Computed values

Formula  Space group  Case  Functional  Remark  Result  lab value
ZrTi4V2N7  R3m  -  PET-OMat-S (machine-learned potential)  -  second-order elastic constant C$_{44}$ 174.4 GPa  -
Al$_{5}$InN$_{6}$  P31m  -  DFT-PBEsol  -  lattice parameter along the a axis 5.505 Å; cell length c 5.110 Å; D$_{calc}$ 4.133 g/cm³; mean NN distance 1.908 Å  -
SnSiO4  P21  -  DFT-PBE  -  formation energy -2.05 eV atom⁻¹  -
ReO3  P6322  -  DFT-r2SCAN  -  cell volume per atom 11.3 Å³/atom  ReO3 (Pm-3m): volume = 13.02 Å³/atom (diffraction)
Hf$_{2}$TaNbC$_{4}$  C2/m  -  DFT-r2SCAN  -  lattice parameter along the a axis 21.13 Å; lattice parameter b 3.213 Å; cell length c 5.568 Å; D$_{calc}$ 11.97 g/cm³; mean NN distance 2.258 Å; cell angle beta (conventional cell) 95.03 deg  -
ReMoS$_{3}$Se  P3m1  -  PBE+D3(BJ)  -  cell volume per atom 17.5 Å³/atom  -
SrSc$_{2}$TiO$_{6}$  R32  -  DFT (LDA)  doubtful  hole conductivity effective mass (directional harmonic mean) 1.572 m₀  -
GePb2C2Sn  P3m1  -  PW91  -  DOS near E$_{F}$ (about ±0.2 eV) 0.407 states/eV per atom  -
PbSi$_{5}$Ge$_{6}$  P3m1  under uniaxial strain of +2% in the [0001] direction, other dimensions fixed  DFT-PBE  -  calculated E$_{gap}$ 0.00 eV  -
Ga$_{2}$AlAs$_{2}$Sb  Imm2  -2.25% uniaxial deformation along [100]  PET-OMAD-S (machine-learned potential)  -  strain energy per atom 3.530 meV atom⁻¹; axial stress under uniaxial loading (tensile positive) -2.059 GPa  -
Cd$_{2}$Bi$_{2}$S$_{4}$IBr  Cm  +2.4% (001) biaxial strain  optB88-vdW  -  hole conductivity effective mass (directional harmonic mean) 1.247 m₀  -
Mn$_{3}$Sb  Pm$\bar{3}$m  -  SevenNet-l3i5 (machine-learned potential)  -  cell volume per atom 13.9 Å³/atom  -
ReSSe  P$\bar{3}$m1  +3% (0001) biaxial strain  PBE+D3(BJ)  -  cell volume per atom 18.4 Å³/atom  -
BN (boron nitride)  P$\bar{6}$m2  -  optB88-vdW  without LO-TO splitting  highest phonon wavenumber at q = 0 (without LO–TO splitting) 1339 cm^-1  BN (hexagonal, AA' stacking, P63/mmc): highest zone-centre phonon = 1366 cm⁻¹ (Raman spectroscopy)
monoclinic WO3  P21/c  -  PET-OMAD-S (machine-learned potential)  -  cell volume per atom 13.8 Å³/atom  volume = 13.24 Å³/atom (diffraction)
W$_{6}$Mo  R$\bar{3}$  +3% (0001) biaxial strain  DFT-r2SCAN  doubtful  DOS near E$_{F}$ (about ±0.2 eV) 0.393 states/eV per atom  -
SnHf$_{2}$SiO$_{8}$  Imm2  -  DFT-PBEsol  -  formation energy -2.85 eV atom⁻¹  -
NbCd  Pmma  +1% (001) biaxial strain  DFT-PBE  -  calculated E$_{gap}$ 0.00 eV  -
TlCdI$_{3}$ (thallium cadmium triiodide)  Cmcm  -  HSE06@PBE  -  calculated minimum direct band gap 2.944 eV  -
ZrSSe  -  2D sheet  GFN1-xTB (tight binding)  -  lowest zone-centre optic mode frequency (negative when imaginary) 100.1 cm^-1  -
PbZnTe$_{2}$  P3m1  -  DFT-PBEsol  -  calculated E$_{gap}$ 0.55 eV  -
ordered MoS$_{1.5}$Se$_{0.5}$  P2$_{1}$/m  -1.2% (001) biaxial strain  r2SCAN+D3(BJ)  -  strain energy per atom 4.932 meV atom⁻¹; mean in-plane normal stress in the tension-positive convention -3.410 GPa  -
In$_{6}$CrSn$_{2}$O$_{9}$  Fm$\bar{3}$m  -  DFT-r2SCAN  -  net magnetic moment μ 0.22 μ_B/atom  -
Te (tellurium)  C2/m  at a pressure of 1 GPa  rev-vdW-DF2  doubtful: it relaxed to a cell whose proportions differ from the given one's by over 8%  DOS near E$_{F}$ (about ±0.4 eV) 0.567 states/eV per atom  -